DFT results

r2SCAN run on copper zinc aluminum selenide (CuZn2AlSe4) in #121 (remark: without LO-TO splitting) finished: highest Γ-point phonon frequency = 350 1/cm
MACE-MPA-0 (machine-learned potential) run on MoRu2Cu intermetallic in #139 (remark: without LO-TO splitting) finished: highest Γ-point phonon frequency = 209 1/cm
HSE06 run on TiMo2 intermetallic in #63 (remark: without LO-TO splitting) finished: highest Γ-point phonon frequency = 289 1/cm
PET-OMAD-S (machine-learned potential) run on Ge3Sn2S3Se2 in #160, at 2 GPa (remark: without LO-TO splitting) finished: highest Γ-point phonon frequency = 247 1/cm
PET-MAD-S 1.6 (machine-learned potential) run on CsLi2SbBr6 in #148 (remark: without LO-TO splitting) finished: highest Γ-point phonon frequency = 250 1/cm
PBEsol run on L12 TiCo3 in Pm-3m, -3.6% biaxial strain in the (111) plane (remark: doubtful: the cells may be in different spin or electronic states, so their differences needn't come from the stated change; without LO-TO splitting) finished: highest Γ-point phonon frequency = 331 1/cm
PBEsol run on barium magnesium copper phosphide (Ba3Mg2Cu2P4) in #164 (remark: without LO-TO splitting) finished: highest Γ-point phonon frequency = 325 1/cm
HISS run on Mg5PdZn intermetallic in #123 (remark: without LO-TO splitting) finished: highest Γ-point phonon frequency = 288 1/cm
r2SCAN run on aluminium diboride (AlB2) in #191, +2.4% uniaxial deformation along [11-20] (remark: doubtful; without LO-TO splitting) finished: highest Γ-point phonon frequency = 989 1/cm [lab value: unstrained AlB2 (hexagonal AlB2-type, P6/mmm): highest zone-centre phonon = 980 cm⁻¹ (Raman scattering)]
PET-OMAD-S (machine-learned potential) run on Ag3AsSe4 in #215 (remark: without LO-TO splitting) finished: highest Γ-point phonon frequency = 227 1/cm
PBEsol run on Mo2RuNi intermetallic in #123 (remark: without LO-TO splitting) finished: highest Γ-point phonon frequency = 240 1/cm
r2SCAN run on SnSi4C in #44, at 12 GPa (remark: without LO-TO splitting) finished: highest Γ-point phonon frequency = 621 1/cm
PET-MAD-S 1.6 (machine-learned potential) run on Ba2OPo in #129 (remark: without LO-TO splitting) finished: highest Γ-point phonon frequency = 366 1/cm
PBEsol run on Zn4SSe2Te in #115 (remark: without LO-TO splitting) finished: highest Γ-point phonon frequency = 285 1/cm
r2SCAN run on yttrium scandium oxide (Y3ScO6) in #148 (remark: without LO-TO splitting) finished: highest Γ-point phonon frequency = 636 1/cm
PBEsol run on Ga3BN2P2 in #115 (remark: without LO-TO splitting) finished: highest Γ-point phonon frequency = 709 1/cm